Computed values

Calculations on TiN [Fm-3m] (on the lattice of ScN) with DFT (LDA) yield a magnetic moment of 0.00 μB/atom.

Calculations on orthorhombic InV₂Nb [Ama2, No. 40] (-1.5% biaxial strain in the (001) plane) with PET-OMat-S (machine-learned potential) yield a strain energy per atom of 4.647 meV per atom and a mean biaxial stress (tension positive) of -3.018 GPa.

Calculations on SnSi3C2Ge2 [P3m1] with DFT (PBE) yield an average volume per atom of 16.3 Å³/atom.

With DFT (PBEsol), we obtain for Co2P [Fm-3m] (+1.5% biaxial strain in the (001) plane) an electronic DOS in a window of about ±0.2 eV centered on the Fermi energy of 0.542 states/eV per atom, a mean Fermi speed of 4.728 10⁵ m/s, a strain energy per atom of 7.882 meV per atom and a mean biaxial stress (tension positive) of 7.423 GPa.

With DFT (r2SCAN), we obtain for orthorhombic Sn₄Cu₄PdAu₃ [Amm2, No. 38] an electronic DOS in a window of about ±0.4 eV centered on the Fermi energy of 0.278 states/eV per atom.

Calculations on orthorhombic NbTa₂N₃ [Imm2, No. 44] (-2.25% uniaxial strain along [010], other dimensions held) with DFT (PBE) yield an electronic DOS in a window of about ±0.4 eV centered on the Fermi energy of 0.090 states/eV per atom.

Calculations on monoclinic Al₂GaIn₂P₅ [Cm, No. 8] (-3% biaxial strain in the (001) plane) with DFT (PBE) yield a longest Al bond length in the first coordination shell of 2.385 Å and a strain component in the direction normal to (001) of 2.449 %.

Calculations on tetragonal MoCSi [I4mm, No. 107] (+1% biaxial strain in the (001) plane) with DFT (PBEsol) (remark: doubtful) yield a strain energy per atom of 2.503 meV per atom.

Calculations on SnGeSi4 [Cm] (+0.8% uniaxial strain along [100]) with DFT (r2SCAN) (remark: doubtful: the gap is so narrow that the bands may be crossed or inverted) yield a computed direct gap Eg,dir of 0.153 eV.

With r²SCAN+SOC, we obtain for ZnAu2Sb2 [I4/mmm] (remark: doubtful: it includes the strain energy of another functional's geometry) a formation energy of 0.25 eV atom⁻¹.

Calculations on monoclinic TaTiW₂O₈ [Cm, No. 8] (on the lattice of W2TiVO8) with DFT (r2SCAN) yield a mean distance to the closest neighbouring atom of 1.927 Å and a mean distance d_avg of the 6 nearest atoms from the Ta site of 1.998 Å.

With DFT (r2SCAN), we obtain for monoclinic NbFeO₄ [P2/c, No. 13] (remark: not the ground state) a max. atomic spin moment ms of 3.894 μB.

With PET-MAD-S 1.6 (machine-learned potential), we obtain for Nb8AsP7 [C2] an average volume per atom of 16.2 Å³/atom.

With hybrid DFT (HSE06), we obtain for tetragonal La₂NClI₂ [P4̄m2, No. 115] a computed direct gap Eg,dir of 2.239 eV.

Calculations on LiBi8InTe14 [P2/m] (-3% uniaxial strain along [010]) with PBE+D3(BJ) yield a longest Bi bond length in the first coordination shell of 3.298 Å and an average lateral strain of 0.953 %.

With DFT (PBE), we obtain for cubic MoLaMgRbO₆ [F4̄3m, No. 216] a mass density of 5.698 g cm⁻³, a mean distance to the closest neighbouring atom of 2.124 Å, an a of 8.009 Å and a mean distance d_avg of the 12 nearest atoms from the Rb site of 2.832 Å.

With LAK, we obtain for SnHf3O8 [Immm] a computed Eg of 3.63 eV.

With DFT (PBEsol), we obtain for orthorhombic Zn₇S₆Se [Imm2, No. 44] (-1.5% biaxial strain in the (001) plane) a mh* (harmonic average over directions) of 0.394 m_0, a strain energy per atom of 2.762 meV per atom and a mean biaxial stress (tension positive) of -1.430 GPa.

Calculations on orthorhombic MgNaPO₃ [Cmcm, No. 63] with DFT (PBEsol) yield a lowest optical phonon frequency at Γ (imaginary shown as negative) of -810.1 cm^-1.

Calculations on C3Si [P-4m2] (+2% biaxial strain in the (001) plane) with RPBE yield a static dielectric constant ε0 of 8.8.

With DFT (r2SCAN), we obtain for rhombohedral AlIn₃O₆ [R32, No. 155] (R3 order with 38% unlike pairs) (remark: doubtful: it includes the strain energy of another functional's geometry) an energy difference ΔE with respect to the R3 arrangement having 50% dissimilar-atom pairs of 3.521 meV per atom.

Calculations on orthorhombic Ti₄NbZr₃Si₈ [Pmm2, No. 25] with optB88-vdW yield an electronic DOS in a window of about ±0.4 eV centered on the Fermi energy of 0.566 states/eV per atom.

Calculations on Nb2O5 [Cmmm] (on the lattice of Sb2O5) with DFT (PBEsol) yield a mean distance to the closest neighbouring atom of 1.938 Å and a mean distance d_avg of the 6 nearest atoms from the Nb site of 1.992 Å.

Measurements on GaP (F-43m) find a volume of 20.24 Å³/atom (diffraction). With PET-OMat-S (machine-learned potential), we obtain for rhombohedral GaP [R3̄m, No. 166] an average volume per atom of 21.1 Å³/atom.

With PBE+U, we obtain for FeCoP2O8 [P21/m] an a of 4.874 Å, a cell parameter along the b axis of 5.932 Å, a cell length c of 9.830 Å and a lattice parameter β (conventional cell) of 91.20 °.

Calculations on a 2D slab of MoSe₂ (+1% uniaxial strain along a shortest lattice vector, other dimensions held) with Stillinger-Weber (force field) (remark: without LO-TO splitting) yield a highest-frequency Γ mode without LO–TO splitting of 404 cm^-1.

Experiment gives GaMo4Se8 (F-43m) a volume of 20.17 Å³/atom (100 K, diffraction). Calculations on cubic GaMo₄Se₈ with SevenNet-l3i5 (machine-learned potential) yield an average volume per atom of 21.0 Å³/atom.

With DFT (LDA), we obtain for rhombohedral SnSi₃ [R3, No. 146] a computed Eg of 0.25 eV.

With DFT (PBE), we obtain for a 2D slab of MoSeTe an a of 3.431 Å, a mean distance to the closest neighbouring atom of 2.611 Å and a thickness between the outermost atoms of 3.478 Å.

Calculations on NbWAs2P2 [Cm] (-1.5% uniaxial strain along [001]) with DFT (r2SCAN) yield an electronic DOS in a window of about ±0.2 eV centered on the Fermi energy of 0.423 states/eV per atom, a strain energy per atom of 2.591 meV per atom and a uniaxial stress σ (positive in tension) of -3.320 GPa.

Calculations on a 2D slab of BiSbSe₃ (+3% biaxial strain in its plane) with HSEsol yield an ionization potential (IP) of 6.18 eV.

With DFT (PBE), we obtain for monoclinic Ge₃Si₃N₈ [C2, No. 5] an average volume per atom of 10.8 Å³/atom.